First-principles data

compound, symmetry, case, experiment, functional, remark, result
CaWO4, P2/c, -0.8% biaxial strain in the (100) plane, "unstrained CaWO4 (scheelite, I41/a): highest zone-centre phonon 912 cm⁻¹ (quoted from earlier observation)", r²SCAN, without LO-TO splitting, highest phonon wavenumber at q = 0 (without LO–TO splitting) 913 cm^-1
ordered TiPdIn₀.₅Ga₀.₅, P6̄m2, -, -, OFR2, -, average DOS within approximately ±0.2 eV of the Fermi level 0.700 states/eV per atom
Zr₃Te₂Se, R32, -, -, r²SCAN, -, density 7.335 g/cc; mean nearest-neighbour (NN) spacing 2.854 Å; cell length a 6.473 Å; cell parameter along the c axis 11.38 Å; average distance from Te to its 6 nearest neighbors 2.890 Å; average distance from Se to its 6 nearest neighbors 2.843 Å
V6WSi, Pm-3, -, -, PET-OMat-S (machine-learned potential), -, incompressibility 203 GPa
Pb2Sn2S3Se, R-3m, -, -, PET-OMAD-S (machine-learned potential), -, Voigt–Reuss–Hill shear modulus 24.47 GPa; aggregate Young's modulus Y (VRH) 63.57 GPa; C11 84.66 GPa; C12 28.27 GPa; C13 45.13 GPa; C33 68.31 GPa
Rb₂SrMgSb₂ (rubidium strontium magnesium antimonide), P4̄m2, constrained to the Rb₂CaMgSb₂ lattice, -, HSE, -, calculated direct band gap 1.850 eV
Ca₃AlO (calcium aluminum oxide), Pm3̄m, -, -, r²SCAN, -, incompressibility 55 GPa
TaCr₂N (tantalum chromium nitride), Cmmm, -, -, r²SCAN, without LO-TO splitting, highest phonon wavenumber at q = 0 (without LO–TO splitting) 637 cm^-1
Li₂CdTiO₄ (lithium cadmium titanium oxide), I4̄, -, -, MS-PBEl, -, average electron effective mass 0.65 m₀
W₃As₄ (tungsten arsenide), I4/mmm, -, -, SevenNet-0 (machine-learned potential), doubtful: it relaxed to a cell whose proportions differ from the given one's by over 8%, lowest zone-center optical phonon frequency (negative if imaginary) -102.7 cm^-1
Ga5As4Sb, R3m, at 1.5 GPa, -, r²SCAN, -, lowest zone-center optical phonon frequency (negative if imaginary) 39.87 cm^-1
LaIrPt, Imma, -, -, MS-PBEl, -, average DOS within approximately ±0.2 eV of the Fermi level 0.642 states/eV per atom
Al-Ru-Pd compound Al₂RuPd, Fm3̄m, -, -, PET-OMAD-S (machine-learned potential), without LO-TO splitting, highest phonon wavenumber at q = 0 (without LO–TO splitting) 319 cm^-1
Sr₂GeI₆, R3̄m, -, -, rVV10, -, hole conductivity effective mass (directional harmonic mean) 1.726 m₀; Voigt–Reuss–Hill shear modulus 7.64 GPa; aggregate Young's modulus Y (VRH) 19.73 GPa; C11 29.54 GPa; C12 9.81 GPa
Ta-V-Cr compound Ta₃VCr₈, P4̄m2, -, -, PET-OMat-S (machine-learned potential), -, mean atomic volume 14 Å3/atom
Nb₂CSe₂, R3̄m, -, -, rVV10, -, mean atomic volume 18 Å3/atom
NbIrPb, F-43m, on the lattice of NbIrSn, -, HSE, -, calculated band gap 1.4 eV
Rb2CaMgAs2, P-4m2, -, -, N12, without LO-TO splitting, highest phonon wavenumber at q = 0 (without LO–TO splitting) 239 cm^-1
Cd3Zn2SeTe4, I-4m2, -, -, CAM-B3LYP, -, calculated direct band gap 3.902 eV
ordered Si₁.₅Ge₀.₅C₃, Cm, +1.5% (100) biaxial strain, -, r²SCAN, without LO-TO splitting, highest phonon wavenumber at q = 0 (without LO–TO splitting) 950 cm^-1
Hf₂N₂S, Immm, -, -, r²SCAN, without LO-TO splitting, highest phonon wavenumber at q = 0 (without LO–TO splitting) 688 cm^-1
Sn2TiSe6, C2/m, -, -, r2SCAN+D3(BJ), -, mean atomic volume 25 Å3/atom
Cu-Al compound CuAl₃, Pm3̄n, -, -, SOGGA11, without LO-TO splitting, highest phonon wavenumber at q = 0 (without LO–TO splitting) 450 cm^-1
V2W, Fmmm, -, -, BEEF-vdW, -, average DOS within approximately ±0.4 eV of the Fermi level 1.251 states/eV per atom